Calculations on SnSi2S6 (space group C2) with mBJ yield a computed band gap of 2.16 eV.
Calculations on Sc2Ge2Te5 (space group P-3m1) ((10-10) plane strained biaxially by +1.6%, remaining dimensions unchanged) with rev-vdW-DF2 yield an energy relative to the unstrained cell of 3.329 meV/atom and a mean in-plane stress, positive in tension of 1.141 GPa.
With GGA-PBE, we obtain for α-LiAlO2 (space group R-3m) (+1% uniaxial strain along [0001]) a computed band gap of 6.43 eV.
Calculations on inverse Heusler CoMn2Ge (ε_[001] = +1%, uniaxial) with GGA-PBEsol (remark: doubtful) yield a computed band gap of 0.00 eV.
With r2SCAN meta-GGA, we obtain for Mn2NdSi2 (space group I4/mmm) (ε_[001] = +1%, uniaxial) a computed band gap of 0.00 eV.
Calculations on an ultrathin sheet of ordered FeS0.5Se0.5 (uniaxial strain εxx = -1.5%, x ∥ shortest lattice vector) with GGA-PBE (remark: doubtful: the k-mesh, or the interpolation on it, may be too coarse) yield a work function of 4.53 eV.
With r2SCAN meta-GGA, we obtain for SiGe2P4 (space group P2_1/m) a formation energy of 0.20 eV/atom.
With DFT-LDA, we obtain for SnSrO2 (space group P4mm) a volume of 15.9 Å³/atom.
With GGA-PBEsol, we obtain for ZnHgCdS3 (space group P3m1) a formation energy of -0.50 eV/atom.
Calculations on PtRu11 (space group Pmm2) with r2SCAN meta-GGA yield a density of states within about 0.4 eV of the Fermi level of 0.839 states/eV per atom.
Calculations on tungsten phosphide (space group I4_1md) with MACE-MPA-0 (machine-learned potential) yield a volume of 14.2 Å³/atom. Experiment gives WP (Pnma) a volume of 14.39 Å³/atom (diffraction).
With PBE+D3, we obtain for InGa2As2Sb (space group Cm) a formation energy of -0.26 eV/atom.